First-principles data

1. Rb4KH5 (R-3m): PBEsol elastic constant C33 23.61 GPa, elastic constant C44 10.67 GPa, Poisson's ratio (Hill average) 0.205, longitudinal speed of sound in a polycrystal 3.150 km/s, transverse speed of sound in a polycrystal 1.918 km/s, elastic Debye temperature 215.2 K
2. SrAuH3 (R3m): LDA (remark: doubtful: it relaxed to a cell whose proportions differ from the given one's by over 8%) elastic constant C33 53.82 GPa, elastic constant C44 10.71 GPa, Poisson's ratio (Hill average) 0.305, longitudinal speed of sound in a polycrystal 2.994 km/s, transverse speed of sound in a polycrystal 1.584 km/s, elastic Debye temperature 225.0 K
3. Sr₂NaLaIr (No. 123): HSE06 elastic constant C33 92.74 GPa, elastic constant C44 14.36 GPa, Poisson's ratio (Hill average) 0.275, longitudinal speed of sound in a polycrystal 3.409 km/s, transverse speed of sound in a polycrystal 1.900 km/s, elastic Debye temperature 183.3 K
4. LaAu₂InO₄ (No. 164): PBEsol elastic constant C33 253.0 GPa, elastic constant C44 6.22 GPa, Poisson's ratio (Hill average) 0.421
5. MgFe2SiP (I4mm): PBEsol elastic constant C33 262.9 GPa, elastic constant C44 40.66 GPa, Poisson's ratio (Hill average) 0.323, longitudinal speed of sound in a polycrystal 7.029 km/s, transverse speed of sound in a polycrystal 3.594 km/s, elastic Debye temperature 508.7 K
6. SnTiGe₂Te₂ (No. 99): PBEsol elastic constant C33 106.0 GPa, elastic constant C44 22.75 GPa, Poisson's ratio (Hill average) 0.318, longitudinal speed of sound in a polycrystal 3.980 km/s, transverse speed of sound in a polycrystal 2.057 km/s, elastic Debye temperature 245.1 K
7. In₂AlP₂As (No. 164): r2SCAN elastic constant C33 133.2 GPa, elastic constant C44 42.74 GPa, Poisson's ratio (Hill average) 0.317, longitudinal speed of sound in a polycrystal 4.963 km/s, transverse speed of sound in a polycrystal 2.571 km/s, elastic Debye temperature 316.4 K
8. SrCaNBr (No. 164): PBEsol elastic constant C33 103.3 GPa, elastic constant C44 29.13 GPa, Poisson's ratio (Hill average) 0.249, longitudinal speed of sound in a polycrystal 4.847 km/s, transverse speed of sound in a polycrystal 2.802 km/s, elastic Debye temperature 331.8 K
9. Zr6Al2P (P-62m): PBEsol elastic constant C33 171.0 GPa, elastic constant C44 61.61 GPa, Poisson's ratio (Hill average) 0.293, longitudinal speed of sound in a polycrystal 5.779 km/s, transverse speed of sound in a polycrystal 3.124 km/s, elastic Debye temperature 383.3 K
10. YCuZnAl₂ (No. 107): HSE06 elastic constant C33 132.2 GPa, elastic constant C44 56.16 GPa, Poisson's ratio (Hill average) 0.257, longitudinal speed of sound in a polycrystal 5.597 km/s, transverse speed of sound in a polycrystal 3.200 km/s, elastic Debye temperature 404.5 K
11. LuTaP₂ (No. 194): PBEsol elastic constant C33 229.5 GPa, elastic constant C44 115.9 GPa, Poisson's ratio (Hill average) 0.255, longitudinal speed of sound in a polycrystal 5.109 km/s, transverse speed of sound in a polycrystal 2.929 km/s, elastic Debye temperature 373.2 K
12. Pb₂CaAsBr₂Cl (No. 123): LDA elastic constant C33 99.15 GPa, elastic constant C44 10.91 GPa, Poisson's ratio (Hill average) 0.315, longitudinal speed of sound in a polycrystal 3.396 km/s, transverse speed of sound in a polycrystal 1.764 km/s, elastic Debye temperature 190.6 K
13. CaZnGa₃ (No. 119): HSE06 elastic constant C33 139.6 GPa, elastic constant C44 45.04 GPa, Poisson's ratio (Hill average) 0.212, longitudinal speed of sound in a polycrystal 4.651 km/s, transverse speed of sound in a polycrystal 2.811 km/s, elastic Debye temperature 343.3 K
14. CaMg₂Sb₂ (No. 164), at p = 8 GPa: PBEsol elastic constant C33 102.4 GPa, elastic constant C44 43.52 GPa, Poisson's ratio (Hill average) 0.296, longitudinal speed of sound in a polycrystal 5.117 km/s, transverse speed of sound in a polycrystal 2.756 km/s, elastic Debye temperature 316.8 K [measured: CaMg2Sb2 (P-3m1) at ambient pressure: longitudinal speed of sound = 4.33 km/s (polycrystal), transverse speed of sound = 2.716 km/s (polycrystal)]
15. Mg₃VRh₄ (No. 166): PBEsol elastic constant C33 276.9 GPa, elastic constant C44 70.51 GPa, Poisson's ratio (Hill average) 0.291, longitudinal speed of sound in a polycrystal 5.711 km/s, transverse speed of sound in a polycrystal 3.103 km/s, elastic Debye temperature 426.0 K
16. Sn₂Ge₃ (No. 160): PBEsol elastic constant C33 109.1 GPa, elastic constant C44 28.84 GPa, Poisson's ratio (Hill average) 0.256, Vickers hardness (empirical estimate) 4.777 GPa, longitudinal speed of sound in a polycrystal 4.188 km/s, transverse speed of sound in a polycrystal 2.397 km/s